crystal  space group  system  method  result  measured
Ge2As2Te5  #160  -  rev-vdW-DF2  net magnetic moment μ 0.00 μB/atom  -
Co2P (dicobalt phosphide)  #129  -  r2SCAN  atomic volume 10.8 Å³ per atom  Co2P (Pnma): volume 10.92 Å³/atom (diffraction)
LiMgCdGaO4  P2/m  -  r2SCAN  net magnetic moment μ 0.00 μB/atom  -
AlGa2Zn2CuRb2S8  #9  -  r2SCAN  E_f -1.12 eV/atom  -
Al5Nb2ZrMgSc  #166  -  PBEsol  atomic volume 17.5 Å³ per atom  -
AgMnS2  I-42d  -  r2SCAN  net magnetic moment μ 1.00 μB/atom  -
Y3Zr2Sn2Sb  P4/nmm  -  r2SCAN  G 39 GPa; Young modulus 98 GPa  -
Pt7Cu3Al2  C2/m  (001) surface  r2SCAN  work function 5.61 eV  -
Ba2RhPdB2N2  P-4m2  -  r2SCAN  decomposition energy ΔE_d (compound minus competing phases) 91 meV per atom; DOS(E_F) 0.13 per eV per atom  -
AlGaO3  #148  V_O× center  HSE06  vacancy-induced change in total magnetic moment 0.00 Bohr magnetons  -
RePaBaN4  #129  -  r2SCAN+rVV10  surface energy for the energetically favored orientation and termination 0.54 J/m2  -
Sn2Ag2SrCl8  #34  -  r2SCAN+rVV10  net magnetic moment μ 0.00 μB/atom  -
RhMg4LiF12  #109  (100) facet  r2SCAN  ΔE_ads(CO) with the XC functional of this run -0.63 eV; bond length of adsorbed CO 1.119 Å  -
Pt3Ga2GeSi3  Imm2  -  r2SCAN  E_f -0.49 eV/atom  -
Cu3LaAs2  #164  (0001) facet  r2SCAN  work function 4.06 eV  -
NiMg4O5  #43  -  r2SCAN  atomic volume 9.4 Å³ per atom  -
Mg3Ga4O9  C2/m  -  r2SCAN  net magnetic moment μ 0.00 μB/atom  -
Ni2CoSi3  #65  (131) facet  r2SCAN  work function 4.71 eV  -
MnH4P2O5  #9  -  r2SCAN+U+rVV10  atomic volume 10.9 Å³ per atom  -
Ni2SiP3  #148  -  LDA  net magnetic moment μ 0.00 μB/atom  -
CoNi2NaO6  #8  -  r2SCAN+U+rVV10  K_0 83 GPa  -
Th5Bi3  P63/mcm  (11-22) surface  r2SCAN+rVV10  surface formation energy 1.07 J/m2  -
Sc5Ir3  P63/mcm  -  PBEsol  atomic volume 18.5 Å³ per atom  -
LiMgCd2ZnInS6  P2/m  (001) surface  r2SCAN+rVV10  depth of the valence band maximum below the vacuum level in semilocal DFT 6.91 eV; electron affinity E_ea calculated with a semilocal XC functional 4.88 eV  -
LaMgNi4  F-43m  -  r2SCAN  atomic volume 14.8 Å³ per atom  -
Rh7AsP3  #129  -  r2SCAN  ρ 8.87 g cm⁻³; decomposition energy ΔE_d (compound minus competing phases) 54 meV per atom; E_coh 5.38 eV/atom; DOS(E_F) 0.38 per eV per atom  -
BiInO3 (bismuth indate)  #62  -  r2SCAN, with faces that a learned potential relaxed and DFT didn't  nanoparticle formation energy ΔE_f at a size of 5 nm, using slab models relaxed only with a machine-learned interatomic potential -1.419 eV/atom  -
(H3O)NH4Ge2Cl6  R3  -  r2SCAN+rVV10  E_f -0.86 eV/atom  -
W2Se3S4  P1  no spin  r2SCAN+rVV10  E_f -0.58 eV/atom  -
MgCs3Cl5  #140  -  a hybrid's calculation of manganese's light (HSE06 ΔSCF on r2SCAN+U's structure, scaled to measurement)  emission energy E_em of Mn²⁺ 2.26 eV  -
AlNi4Gd  #65  -  r2SCAN  ρ 8.31 g cm⁻³; decomposition energy ΔE_d (compound minus competing phases) -25 meV per atom; E_coh 4.84 eV/atom; DOS(E_F) 0.44 per eV per atom  -
ReNa3O5  #152  -  r2SCAN  G 24 GPa; Young modulus 61 GPa  -